DFT results

Cu2GaBS4 in I-4, +4.5% uniaxial strain along [100], other dimensions held
functional: rev-vdW-DF2
energy relative to the unstrained cell: 12.96 meV/atom
uniaxial stress, positive in tension: 5.557 GPa

Ag$_{8}$In$_{3}$Sn in Imm2, No. 44
functional: r2SCAN
density: 9.582 g/cm³
mean distance to the nearest neighbour: 2.932 Å
lattice constant a: 9.033 Å
lattice constant b: 9.708 Å
lattice constant c: 5.241 Å
mean distance from In to its 12 nearest neighbours: 3.019 Å

NaHg$_{2}$GaTe$_{4}$ in I$\bar{4}$2m, No. 121
functional: MACE-MPA-0 (machine-learned potential)
lowest optical phonon at the zone centre (negative if imaginary): 16.05 cm⁻¹

Sn3Si3GeC3 in Cm
functional: r2SCAN
density of states within about 0.4 eV of the Fermi level: 0.155 states/eV per atom
highest zone-centre vibration of the computed cell: 764.4 cm⁻¹

HfAg2Zn in Fm-3m
functional: rVV10
volume: 18.1 Å³/atom

MoZn$_{7}$ in Fm$\bar{3}$m, No. 225
functional: HSE06
remark: doubtful: it includes the strain energy of another functional's geometry
energy of formation: 0.02 eV/atom

InGa$_{2}$AlP$_{4}$ in P$\bar{4}$2m, No. 111
functional: HSE06
density: 3.881 g/cm³
mean distance to the nearest neighbour: 2.398 Å
lattice constant a: 5.570 Å
lattice constant c: 5.587 Å
mean distance from the P site to its 4 nearest neighbours: 2.416 Å

ZnAl$_{2}$S$_{4}$ in P$\bar{4}$2m, No. 111
functional: PET-OMat-S (machine-learned potential)
volume: 21.0 Å³/atom
experimental value: ZnAl2S4 (Fd-3m): volume 17.88 Å³/atom (diffraction)

PbHfO$_{3}$ in R3m, No. 160
functional: HSE06
lattice constant a: 5.831 Å
lattice constant c: 7.244 Å
density: 10.13 g/cm³
mean distance to the nearest neighbour: 2.104 Å

CsYIn2I6 in R3
functional: HSE06
calculated band gap: 3.02 eV

PbZrF6 in Fm-3m
functional: evGW0@r2SCAN
calculated band gap: 9.64 eV

Pb$_{2}$FeNbO$_{6}$ in Fm$\bar{3}$m, No. 225
functional: PBEsol
remark: not the ground state; doubtful: two programs disagree under PBEsol
volume: 12.6 Å³/atom

GaAlAsSb in R3m, +3% shear strain between [11-20] and [0001]
functional: PBEsol
remark: without LO-TO splitting
top optical phonon: 357 cm-1

HSbS$_{2}$ in C2/m, No. 12, under biaxial strain of +0.8% in the (010) plane
functional: PBEsol+D3(BJ)
energy relative to the unstrained cell: 0.496 meV/atom
mean in-plane stress, positive in tension: 0.508 GPa

Zr$_{3}$Si in I4/mmm, No. 139
functional: r2SCAN+rVV10
remark: doubtful: it includes the strain energy of another functional's geometry
energy of formation: -0.35 eV/atom
experimental value: Zr3Si (P42/n): formation enthalpy -52 kcal/mol (single crystal, 298.15 K)

Rh$_{3}$AgGa$_{2}$ in P2/m, No. 10
functional: optPBE-vdW
volume: 14.7 Å³/atom

Ta4V2C3 in P3m1, on the lattice of Ta4Nb2C3
functional: HSE06
density of states within about 0.2 eV of the Fermi level: 0.278 states/eV per atom

TiMoPtNi in Pmmm, No. 47, in the VMoPtNi lattice
functional: LDA
density of states within about 0.2 eV of the Fermi level: 0.723 states/eV per atom
mean Fermi velocity: 4.196 10⁵ m/s
largest spin moment on one atom: 0.000 μB

ZrPd6In in P4/mmm
functional: r2SCAN
volume: 16.0 Å³/atom

CaPd$_{3}$B in P4mm, No. 99, +3% [001]/[110] shear strain
functional: PBEsol
density of states within about 0.2 eV of the Fermi level: 0.379 states/eV per atom
energy relative to the unstrained cell: 0.276 meV/atom
shear stress: 0.193 GPa

Ta$_{2}$Si$_{3}$C$_{4}$Ge in I$\bar{4}$m2, No. 119, under biaxial strain of -3% in the (110) plane
functional: r2SCAN
remark: doubtful
energy relative to the unstrained cell: 19.07 meV/atom

BaMgSn in P4/nmm, No. 129
functional: MS0
density of states within about 0.2 eV of the Fermi level: 0.113 states/eV per atom

Zr$_{6}$AgAuZn$_{4}$ in I4/mmm, No. 139
functional: PBEsol
remark: doubtful: the cells may differ in a second way, such as a distortion that only some of them made, so their differences needn't come from the stated change
mean distance to the nearest neighbour: 2.883 Å

SbNbO$_{4}$ in Cmc2$_{1}$, No. 36, under biaxial strain of +1.6% in the (001) plane
functional: HSE06
calculated band gap: 3.31 eV
experimental value: unstrained SbNbO4 (Pna21): band gap 3.12 eV (powder)